WC run on Ti3Ni3Al2 in Pm finished: near-Fermi-level density of states (DOS, window half-width ≈ 0.2 eV) = 0.877 states/eV per atom
DFT (PBE) run on Al₃PAsSb in P3m1, #156 finished: elastic-constant Debye temperature T_D = 371.1 K, directional harmonic mean hole mass ⟨1/m_h*⟩⁻¹ = 0.242 m₀
DFT (PBEsol) run on FeCrBr₆, 2D sheet, -1.6% biaxial strain in its plane (remark: not the ground state) finished: electron affinity (EA) = 6.10 eV
HSE06@PBE run on HfZrGeSiO8 in I-4 finished: calculated smallest direct gap = 6.279 eV
PBE+U run on FeLi₅F₈ in Cmmm, #65 finished: a = 5.825 Å, cell parameter along the b axis = 8.388 Å, lattice parameter c = 5.978 Å
DFT (PBE) run on ReSeTe, sheet finished: softest optical mode frequency at q = 0 (negative if unstable) = 136.4 cm-1
DFT (PBEsol) run on L12 Ni₃Ge, at 6 GPa (remark: without LO-TO splitting) finished: highest optical phonon frequency at Γ = 315 cm-1
r2SCAN meta-GGA run on TiLi₄CO₆ in C2, #5, -3% biaxial strain in the (001) plane (remark: doubtful) finished: directional harmonic mean hole mass ⟨1/m_h*⟩⁻¹ = 1.937 m₀
r2SCAN meta-GGA run on ScLaMgO₄ in I4mm, #107 finished: calculated E_gap = 3.21 eV
DFT (PBE) run on SnAuCuPd in F-43m, #216, at 5 GPa finished: calculated E_gap = 0.00 eV
DFT (PBEsol) run on MgSnGe₂N₄ in Cm, #8, +2.4% biaxial strain in the (001) plane, other dimensions held (remark: doubtful) finished: directional harmonic mean hole mass ⟨1/m_h*⟩⁻¹ = 0.912 m₀
rev-vdW-DF2 run on ZrHfCl₈ in P2, #3 finished: atomic volume = 27.1 A^3/atom
DFT (PBE) run on Al₂InSc₄N₇ in R3m, #160, +0.75% uniaxial strain along [1-100] finished: atomic volume = 10.9 A^3/atom
SevenNet-l3i5 (machine-learned potential) run on Y6ScAlN8 in C2/m finished: softest optical mode frequency at q = 0 (negative if unstable) = -77.17 cm-1
DFT-LDA run on Al2AsSb in R3m finished: atomic volume = 25.5 A^3/atom
HSE06 hybrid DFT run on Zr₃Se₄Te₂ in P-3m1, #164 finished: calculated E_gap = 0.00 eV
DFT (PBEsol) run on Ir₂RhTa in P4/mmm, #123 finished: softest optical mode frequency at q = 0 (negative if unstable) = 128.3 cm-1
DFT (PBEsol) run on B2 RbI, at 1 GPa finished: atomic volume = 38.8 A^3/atom; vs measured: RbI (Fm-3m) at ambient pressure: volume 49.47 Å³/atom (diffraction)
PBE0@PBE run on SnMg₄SiO₈ in F-43m, #216, +1.5% biaxial strain in the (001) plane finished: calculated E_gap = 5.36 eV
GW (G0W0@PBE) run on Ga4PAsSb2 in Cm, +1.6% biaxial strain in the (001) plane (remark: doubtful: the step to a band edge, which was taken from another method's bands, may not hold here) finished: calculated E_gap = 0.79 eV
SCAN run on V₂LaPbO₅ in P4/mmm, #123 finished: magnetic moment = 0.36 μB/atom
DFT (PBE) run on Ta₂O₅ in Cmmm, #65, +1% uniaxial strain along [010] (remark: without LO-TO splitting) finished: highest optical phonon frequency at Γ = 811 cm-1
DFT (PBEsol) run on TiIr2PdSi4 in Pm finished: calculated E_gap = 0.00 eV
PBE+D3(BJ) run on MoWNb₂Se₈ in Imm2, #44, +3% biaxial strain in the (010) plane finished: calculated E_gap = 0.00 eV
DFT-LDA run on BiNaS₂ in R-3m, #166, -0.8% biaxial strain in the (0001) plane finished: strain-induced change in total energy = 0.931 meV atom⁻¹, average in-plane stress (σ_xx + σ_yy)/2 (tensile > 0) = -0.823 GPa
DFT-LDA run on BSb in F-43m (remark: without LO-TO splitting) finished: highest optical phonon frequency at Γ = 606 cm-1
DFT (PBE) run on MoZrN₂ in P-6m2, #187 finished: atomic volume = 11.2 A^3/atom
HSEsol run on Al₂PSb in P3m1, #156, on the lattice of Ga2PSb finished: calculated E_gap = 0.95 eV
DFT (PBEsol) run on Ga₂Sc₂YN₅ in R-3m, #166 finished: average electron effective mass = 0.40 m₀
HSE06@PBE run on ZnMgAl₄O₈ in F-43m, #216, +2% biaxial strain in the (111) plane finished: calculated smallest direct gap = 5.700 eV
DFT (PBEsol) run on MoHfN₂ in Pmmn, #59 finished: near-Fermi-level density of states (DOS, window half-width ≈ 0.2 eV) = 0.160 states/eV per atom
PET-OMat-S (machine-learned potential) run on SrNi5 in P6/mmm finished: c44 = 64.71 GPa, isotropic Poisson ratio (VRH) = 0.291, isotropic aggregate V_P = 5.061 km s⁻¹, isotropic aggregate V_S = 2.748 km s⁻¹, elastic-constant Debye temperature T_D = 375.4 K